Simulation summary

## monoclinic KHSe [Cc]
DFT (PBEsol) results
remark: without LO-TO splitting
highest phonon wavenumber at q = 0 (without LO–TO splitting): 2297 1/cm

## monoclinic V5Se2S2 [C2/m]
r2SCAN+D3(BJ) results
density of states within about 0.2 eV of the Fermi energy: 0.646 states/eV per atom

## hexagonal Y2TeS [P6_3/mmc]
DFT (r2SCAN) results
bulk modulus: 80 GPa

## tetragonal VPt5Ag2 [I4/mmm]
DFT (PBEsol) results
volume: 15.1 Å³ per atom

## Ti6MoFe [I4/mmm], +2.25% uniaxial strain along [001], other dimensions held
DFT (LDA) results
density of states within about 0.2 eV of the Fermi energy: 1.452 states/eV per atom

## orthorhombic Nb8Co [Fmmm], at p = 4 GPa
DFT (r2SCAN) results
volume: 16.9 Å³ per atom

## rhombohedral B13P2 [R-3m]
DFT (PBEsol) results
density of states within about 0.4 eV of the Fermi energy: 0.205 states/eV per atom

## CaPbAg4Ge2S8 [P222]
MN15 results
calculated band-gap energy: 3.21 eV

## Ti2WAl2 [C2/m], at 10 GPa
DFT (PBEsol) results
density of states within about 0.2 eV of the Fermi energy: 0.660 states/eV per atom

## cubic KSrHfNbO6 [F-43m]
DFT (PBEsol) results
ΔHf: -3.05 eV/atom

## tetragonal NbNi2Al [P4/mmm]
PET-OMat-S (machine-learned potential) results
G_VRH: 81.23 GPa
Hill Young's modulus EH: 210.7 GPa
elastic stiffness constant C11: 251.3 GPa
elastic stiffness constant C12: 133.5 GPa
elastic stiffness constant C13: 136.5 GPa
elastic stiffness constant C33: 240.9 GPa

## hexagonal PdS [P6_3/mmc]
AM05 results
calculated band-gap energy: 0.00 eV
observed: PdS (P42/m): band gap = 1.6 eV (approximate, n-type)

## Zr2CoSi3 [P63/mmc]
HISS results
density of states within about 0.4 eV of the Fermi energy: 0.381 states/eV per atom

## monoclinic C4H10F4GeS2 [P2_1/c], at p = 4.5 GPa
r2SCAN+rVV10 results
remark: doubtful
harmonic mean of the directional hole effective masses: 7.728 mₑ

## Pt2NiGe [Fmmm]
DFT (PBEsol) results
volume: 13.7 Å³ per atom

## L12 Pd3Sn, -1% (001) biaxial strain
hybrid DFT (HSE06) results
volume: 15.9 Å³ per atom
observed: unstrained Pd3Sn (Pm-3m): volume = 15.71 Å³/atom (diffraction)

## orthorhombic InGa4P2As3 [Imm2], -4.5% (001) biaxial strain
DFT (LDA) results
calculated lowest direct bandgap: 0.634 eV

## UMo6S8 [R-3], +1% biaxial strain in the (10-10) plane
PBEsol+D3(BJ)-ATM results
density of states within about 0.4 eV of the Fermi energy: 0.534 states/eV per atom
degree of spin polarisation around EF: 74.48 %

## trigonal MoIrCuAl5 [P3m1]
DFT (PBEsol) results
volume: 15.1 Å³ per atom

## tetragonal Tl2TeCl4Br2 [I4/mmm]
hybrid DFT (HSE06) results
calculated band-gap energy: 2.94 eV

## monoclinic In2Si2O7 [P2_1/m], uniaxial strain ∥ [100]: +0.75%
DFT (r2SCAN) results
a-axis lattice constant: 4.986 Å
cell parameter along the b axis: 7.682 Å
c-axis length: 7.217 Å
calculated density: 5.079 g/cm³
mean nearest-neighbour distance: 1.714 Å
distance from indium to the closest atom in its first coordination shell: 2.131 Å
observed: unstrained In2Si2O7 (C2/m): density = 5112 kg/m³, or 5.112 g/cm³

## orthorhombic Ba2HfSTe2Se [Immm], +0.8% (010) biaxial strain
CHGNet 0.3.0 (machine-learned potential) results
volume: 33.7 Å³ per atom

## monoclinic HfTiCSi [Pm], +1% (100) biaxial strain
DFT (PBEsol) results
volume: 14.0 Å³ per atom

## hexagonal Cd4Pd2GaAl [P-6m2], +2.4% (0001) biaxial strain
DFT (r2SCAN) results
density of states within about 0.2 eV of the Fermi energy: 0.240 states/eV per atom
mean in-plane normal stress in the tension-positive convention: 4.523 GPa

## tetragonal CsKNa2Te2 [I-4m2]
DD-RSH-CAM results
calculated band-gap energy: 3.36 eV

## monoclinic AgTaO3 [C2/m], at p = 6 GPa
hybrid DFT (HSE06) results
calculated band-gap energy: 3.36 eV

## orthorhombic TaNb5Mo6 [Immm], -3% (100) biaxial strain
DFT (PBEsol) results
density of states within about 0.4 eV of the Fermi energy: 0.648 states/eV per atom
elastic strain energy: 33.88 meV per atom
mean in-plane normal stress in the tension-positive convention: -11.44 GPa

## monoclinic Ca3Bi3As2PS3 [Cm]
r2SCAN+D3(BJ) results
electron effective mass m*: 0.48 mₑ

## monoclinic In5BAs6 [Pm], -1% (001) biaxial strain
DFT (r2SCAN) results
elastic strain energy: 2.149 meV per atom
mean in-plane normal stress in the tension-positive convention: -1.309 GPa

## UIr2 [Fd-3m]
optPBE-vdW results
net magnetic moment μ: 0.48 μ_B/atom

## rhombohedral SrZnO2 [R-3m], -1% (10-10) biaxial strain
DFT (r2SCAN) results
electron effective mass m*: 0.55 mₑ

## monoclinic FrAgSnCl2F4 [C2], +0.8% (001) biaxial strain
PET-MAD-S 1.6 (machine-learned potential) results
volume: 25.4 Å³ per atom